Computed values

TiTaRe2 (space group #47)
functional: PBEsol
cell volume per atom: 15 A^3/atom

W2N (space group #166)
functional: r2SCAN
cell volume per atom: 12 A^3/atom

HfNF (space group #216), uniaxial strain ε = -2.4% along [111]
functional: PET-MAD-S 1.6+D3(BJ) (machine-learned potential)
cell volume per atom: 11 A^3/atom

MgCdHgTe3 (space group P3m1)
functional: PBEsol+D3(BJ)
cell volume per atom: 33 A^3/atom

ordered TiTa0.5Nb0.5Ru2 (space group #123), (001) plane strained biaxially by -1%
functional: PET-OMat-S (machine-learned potential)
cell volume per atom: 15 A^3/atom

Pt2GeSi (space group Pmc21), +1.5% uniaxial strain along [010]
functional: MACE-MPA-0 (machine-learned potential)
cell volume per atom: 16 A^3/atom

C3Si2 (space group #160), (0001) plane strained biaxially by +1.5%
functional: MEAM (force field)
cell volume per atom: 9 A^3/atom

GeTe (space group #62)
functional: rev-vdW-DF2
cell volume per atom: 29 A^3/atom
experiment: GeTe (Fm-3m): volume = 27.27 Å³/atom (diffraction)

Mg6AuAg (space group #139)
functional: EAM (force field)
remark: doubtful
cell volume per atom: 21 A^3/atom

In6Se7 (space group #11), uniaxial strain ε = +1% along [100]
functional: SevenNet-0 (machine-learned potential)
cell volume per atom: 27 A^3/atom
experiment: unstrained In6Se7 (P21): volume = 25.55 Å³/atom (diffraction)

In3PAs2 (space group #119)
functional: GFN1-xTB (tight binding)
cell volume per atom: 28 A^3/atom

Hf3NbC4 (space group #221), pressurized to 16 GPa
functional: r2SCAN
cell volume per atom: 11 A^3/atom

ordered WS0.5Se1.5 (space group #164)
functional: PBE+D3(BJ)
cell volume per atom: 19 A^3/atom

Zr3Nb3SnSb (space group #146)
functional: PBEsol
cell volume per atom: 20 A^3/atom

AlB5As6 (space group #189)
functional: PBE+D3(BJ)
cell volume per atom: 18 A^3/atom

SnBi (space group #225)
functional: r2SCAN
cell volume per atom: 31 A^3/atom

TiVP4O14 (space group #1), (001) plane strained biaxially by -2%
functional: PET-OMat-S (machine-learned potential)
cell volume per atom: 13 A^3/atom

GaSb
functional: r2SCAN
cell volume per atom: 29 A^3/atom

ordered Hf0.25Zr0.5Ti0.25N (space group #25), uniaxial strain ε = -1.5% along [100]
functional: PBE
cell volume per atom: 11 A^3/atom

HfWO5 (space group #107), pressurized to 20 GPa
functional: PBE+SOC
cell volume per atom: 14 A^3/atom

Si2N2O (space group Cmc21), -1% uniaxial strain along [001]
functional: PET-OMat-S+D3(BJ) (machine-learned potential)
cell volume per atom: 12 A^3/atom
experiment: unstrained Si2N2O (Cmc21): volume = 11.76 Å³/atom (diffraction)

SnO2 (space group #137)
functional: PET-OMat-S+D3(BJ) (machine-learned potential)
cell volume per atom: 12 A^3/atom
experiment: SnO2 (P42/mnm): volume = 11.92 Å³/atom (diffraction)

CoNi2Al3 (space group #123), (001) plane strained biaxially by -1%
functional: EAM (force field)
cell volume per atom: 11 A^3/atom

Ni3Sn2Bi2 (space group #12), (010) plane strained biaxially by -1%
functional: r2SCAN
cell volume per atom: 19 A^3/atom

NaSrIn3P4 (space group P-43m), +3% biaxial strain in the (001) plane
functional: r2SCAN
cell volume per atom: 28 A^3/atom

TaWMoP3 (space group P-6m2), P-6m2 order with 0% unlike pairs
functional: PBEsol
cell volume per atom: 15 A^3/atom

AgCuSn8 (space group #21)
functional: PBEsol
cell volume per atom: 25 A^3/atom

BiSb3Se2Te4 (space group #160)
functional: PET-OMat-S+D3(BJ) (machine-learned potential)
cell volume per atom: 30 A^3/atom

SiPb (space group #119)
functional: PET-MAD-S 1.6 (machine-learned potential)
cell volume per atom: 24 A^3/atom

YTaO4 (space group P-4m2)
functional: SevenNet-l3i5 (machine-learned potential)
cell volume per atom: 12 A^3/atom
experiment: YTaO4 (P2/c): volume = 12.21 Å³/atom (diffraction)

SrHfO3 (space group Amm2)
functional: PBEsol
cell volume per atom: 14 A^3/atom

ordered Ga0.75Al0.25As (space group #115)
functional: PET-MAD-S 1.6 (machine-learned potential)
cell volume per atom: 23 A^3/atom